First-principles data

* MgMnPt4Au2N2 (I4/mmm): PBEsol (remark: not the ground state) density of electronic states g(E) within roughly 0.2 eV on either side of the Fermi level 0.382 states/eV per atom, spin polarization around the Fermi energy -3.14 %, elastic modulus C11 207.2 GPa, elastic modulus C12 292.5 GPa, elastic modulus C13 140.3 GPa, elastic modulus C33 266.9 GPa
* ZnLaPt (P4/nmm): PBEsol density of electronic states g(E) within roughly 0.2 eV on either side of the Fermi level 0.615 states/eV per atom, ħω_p (directional average) 4.532 eV, bare in-plane plasma frequency ω_p,ab 5.192 eV, ħω_p,c 2.773 eV, ρ × λ (directional average) 13.17 10⁻¹⁶ Ω m², basal-plane ρλ 10.14 10⁻¹⁶ Ω m²
* ZrAgAl (P-6m2): PBEsol (remark: without LO-TO splitting) maximum zone-center phonon frequency (no LO-TO splitting) 312 1/cm
* MgCuInTe3 (Cm): PBEsol elastic Debye temperature θ_D 188.8 K
* Ba3Sc2ZrSO8 (C2/m): r2SCAN formation energy -3.08 eV atom⁻¹
* BaLaCd2Zn2 (P-3m1), cell parameters taken from BaLaAu2Zn2: r2SCAN ρ_0λ along c 25.37 10⁻¹⁶ Ω m²
* SrLi6F8 (R-3): PBEsol (remark: doubtful) directional harmonic mean hole mass ⟨1/m_h*⟩⁻¹ 4.051 m_0
* Zr5TiN6 (P-6m2): r2SCAN crystallographic density D_x 6.986 g/cc, mean nearest-neighbour distance 2.261 Å, unit-cell parameter a 3.148 Å, cell parameter along the c axis 16.29 Å, ⟨d⟩ from the Ti site to its 6 NNs 2.210 Å
* Sc2GaP (Cmcm): MACE-MPA-0 (machine-learned potential) formation energy -1.05 eV atom⁻¹
* NbAgCo4 (F-43m), cell parameters taken from NbAgCu4: HSE06 (remark: doubtful: the run may have ended in a false, metastable or unconverged electronic or spin state) minimum optical phonon frequency ω_min at the Γ point (imaginary modes negative) -327.9 1/cm
* open-framework Si (Si24), uniaxially strained by +1.6% along [010], zero transverse strain: HSE06 calculated bandgap 1.09 eV; vs expt.: unstrained Si (Cmcm): band gap 1.29 eV (powder, optical absorption edge)
* VBiO5 (C2/c): HISS average electron effective mass 1.01 m_0
* MgGa2Se3Te (P1): PBEsol S-wave velocity of the polycrystalline material 1.943 km s⁻¹, elastic Debye temperature θ_D 215.8 K
* Ga2Al3P4As (Imm2), at 8 GPa: HSE06 (remark: without LO-TO splitting) maximum zone-center phonon frequency (no LO-TO splitting) 508 1/cm
* Tl2LiIrCl6 (I4/m): HSE06 (remark: doubtful) average electron effective mass 0.76 m_0
* CuAl3Sb2Te2 (P-4m2): r2SCAN directional harmonic mean hole mass ⟨1/m_h*⟩⁻¹ 0.286 m_0
* chalcopyrite CdGeP2: rev-vdW-DF2 calculated lowest direct bandgap 0.532 eV; vs expt.: band gap 1.8 eV (chalcopyrite, 298 K)
* IrNiSi2 (Pmm2): optB88-vdW density of electronic states g(E) within roughly 0.2 eV on either side of the Fermi level 0.300 states/eV per atom, average band velocity magnitude at E_F 5.321 10⁵ m/s
* CaAlNi4 (F-43m), on the lattice of CaMgNi4: HSE06 (remark: without LO-TO splitting) maximum zone-center phonon frequency (no LO-TO splitting) 295 1/cm
* Be3ZnTe4 (P-43m): PBEsol highest Gamma-point phonon wavenumber of the calculated cell 500.2 1/cm, ΔH_mix relative to ZnTe (F-43m) and BeTe (F-43m) 16.82 meV/atom
* LaPd2In (R-3m): HSE06 minimum optical phonon frequency ω_min at the Γ point (imaginary modes negative) 75.75 1/cm
* HfTaW4 (Cmmm): PET-OMAD-S (machine-learned potential) compression modulus 222 GPa
* NbRuNiCu (P-1): N12 density of electronic states g(E) within roughly 0.4 eV on either side of the Fermi level 0.424 states/eV per atom
* B2AsSb (R3m), uniaxially strained by +3% along [1-100], zero transverse strain: GW (G0W0 from HSE06) calculated bandgap 1.22 eV
* SrAl4O7 (C2/c), [010] axis strained uniaxially by +2%: DD-r2SCANH calculated lowest direct bandgap 7.588 eV; vs expt.: SrAl4O7 (C2/c): optical gap 5.11 eV (powder, doped with 15% Dy3+, combustion synthesis, UV absorption)
* GaAl2P3 (Imm2), uniaxially strained by +2% along [100], zero transverse strain: PBEsol calculated lowest direct bandgap 1.829 eV
* Ti2NiPd (P4mm): r2SCAN (remark: without LO-TO splitting) maximum zone-center phonon frequency (no LO-TO splitting) 278 1/cm
* LaAuS2 (P21/m): PBEsol formation energy -1.31 eV atom⁻¹
* La2Ni2Ga (Immm): PBEsol crystallographic density D_x 7.837 g/cc, mean nearest-neighbour distance 2.695 Å, unit-cell parameter a 4.293 Å, unit-cell parameter b 5.417 Å, cell parameter along the c axis 8.470 Å, ⟨d⟩ from the La site to its 15 NNs 3.240 Å
* InGaO3 (Cmc21), uniaxially strained by +1.5% along [100], zero transverse strain: HSE06+D3(BJ) calculated bandgap 3.31 eV; vs expt.: unstrained InGaO3 (β-Ga2O3 type, C2/m): band gap 3.3 eV (approximate)
* PbMoF6 (R-3): optB88-vdW density of electronic states g(E) within roughly 0.2 eV on either side of the Fermi level 0.968 states/eV per atom, spin polarization around the Fermi energy 100 %, largest atomic spin magnetic moment 1.708 Bohr magnetons
* HgGeSe (Pmn21): PBEsol atomic volume 24.8 Å³ per atom